[r2SCAN+rVV10] SnGeO2 (P4/nmm): lattice constant a = 3.682 Å, lattice constant c = 9.070 Å, density = 6.033 g/cm³, mean distance to the nearest neighbour = 2.139 Å
[PBE+D3(BJ)] SiPBr (Ima2), +2% uniaxial strain along [001]: lattice constant a = 5.756 Å, lattice constant b = 4.819 Å, lattice constant c = 11.44 Å, density = 2.910 g/cm³, mean distance to the nearest neighbour = 2.266 Å, shortest distance from P to its first shell of neighbours = 2.155 Å
[DFT-PBE] rhombohedral RuCoSi4 (R-3m): lattice constant a = 3.753 Å, lattice constant c = 20.73 Å, density = 5.366 g/cm³, mean distance to the nearest neighbour = 2.331 Å
[DFT (r2SCAN)] tetragonal ThPt2Si2 (P4/nmm), -1% equibiaxial strain in (001): lattice constant a = 4.233 Å, lattice constant c = 9.910 Å, density = 12.69 g/cm³, mean distance to the nearest neighbour = 2.602 Å, shortest distance from Th to its first shell of neighbours = 3.210 Å, longest distance from Th to its first shell of neighbours = 3.785 Å [lab value: unstrained ThPt2Si2 (P4/nmm): a = 4.255, c = 9.784 Å (diffraction)]